Computed values

DFT-r2SCAN gives CdRhPdZn in F-43m (on the lattice of MgRhPdZn) a calculated energy band gap of 0.0 eV. DFT-PBEsol predicts that YAlO₃ in R3̄c ((0001) in-plane biaxial strain of +2.4%) has a calculated energy band gap of 4.7 eV. DFT-HSE06 predicts that BaTe in Pm-3m (at 6 GPa) has a calculated energy band gap of 1.1 eV. DD-r2SCANH predicts that MgCd₂HgSe₄ in I4̄2m has a calculated energy band gap of 1.9 eV. DFT-HSE06 gives Ge₂BO₃Br in P321 a calculated energy band gap of 3.9 eV. MVS gives InAl3Sb4 in I-42m (+2% biaxial strain in the (100) plane, other dimensions held) a calculated energy band gap of 1.7 eV. DFT-HSE06 gives TiAuGa in F-43m (on the lattice of HfAuGa) a calculated energy band gap of 0.9 eV. rVV10+U+SOC gives LaInAlGe₂ in P3m1 a calculated energy band gap of 0.0 eV. rMGGAC gives Cd₄TeSe₃ in Pm3̄m (remark: doubtful: so small a gap may close between the k-points) a calculated energy band gap of 0.1 eV. evGW@r2SCAN predicts that MgO has a calculated energy band gap of 8.5 eV. In experiments on it, the band gap is 7.8 eV (magnesia). DFT-r2SCAN predicts that ZrMoTe₄ in Pmmn has a calculated energy band gap of 0.0 eV. MVS predicts that AlRhF₆ in R3̄ has a calculated energy band gap of 2.6 eV. DFT-HSE06 predicts that Ga₂MoWO₈F₂ in P4̄m2 (uniaxially strained by +0.8% along [100]) has a calculated energy band gap of 4.8 eV. r2SCAN+rVV10 gives YNi in Pm3̄m (in the YPt lattice) a calculated energy band gap of 0.0 eV. HISS gives Ta₄CN in C2/m a calculated energy band gap of 0.0 eV. TPSS gives RhPt5 in Cmmm (+3% biaxial strain in the (010) plane) a calculated energy band gap of 0.0 eV. evGW0@r2SCAN predicts that Cs2AgI in P4/mmm has a calculated energy band gap of 2.4 eV. DFT-HSE06 predicts that Cs₂Rb₂BeAsP in R3m ((0001) in-plane biaxial strain of +2.25%, no out-of-plane cell relaxation) has a calculated energy band gap of 1.3 eV. DFT-HSE06 gives Cs₂SI₄Br₂ in I4/mmm a calculated energy band gap of 1.3 eV. DFT-PBEsol predicts that Ti₆Au₄InPb in I4/mmm has a calculated energy band gap of 0.0 eV. WC predicts that MoPt₂Ni in P4/mmm has a calculated energy band gap of 0.0 eV. DFT-PBEsol gives SrMg₃S₄ in Cmmm a calculated energy band gap of 2.2 eV. RS-DDH gives Sr4PBiO in I4mm a calculated energy band gap of 1.8 eV. HISS predicts that Li₂BeSiTe₄ in I4̄ (at a pressure of 4 GPa) has a calculated energy band gap of 2.3 eV. GW (G0W0 from HSE06) predicts that 3R-AgAlO₂ ((101̄0) in-plane biaxial strain of +1.5%) has a calculated energy band gap of 3.1 eV. Experiment gives unstrained AgAlO2 (3-layer polytype, R-3m) a band gap of 3.2 eV (powder, diffuse reflectance). HISS+SOC gives AgCu₂AuSn₂ in I4mm (applied [110]–[001] shear of +1.8%) a calculated energy band gap of 0.0 eV. B3LYP gives MgZrSiO₅ in Cc a calculated energy band gap of 6.3 eV. r2SCAN0 predicts that Ga₂AlP₂Sb in I4̄m2 has a calculated energy band gap of 2.1 eV. DFT (LDA) gives Ta₂Ti₂Ir₃Rh in Fmmm (in the Ta₂Mn₂Ir₃Rh lattice) a calculated energy band gap of 0.0 eV. DFT-HSE06 gives Sr3NiO4 in R-3c a calculated energy band gap of 3.6 eV. HSE06+D3(BJ) predicts that 2H-WS2 in P63/mmc (-0.75% biaxial strain in the (0001) plane) has a calculated energy band gap of 1.6 eV. Experimentally, unstrained WS2 (P63/mmc) has a band gap of 1.35 eV (indirect). DFT (LDA) predicts that Sc₂InAl₂N₅ in R3̄m has a calculated energy band gap of 0.8 eV.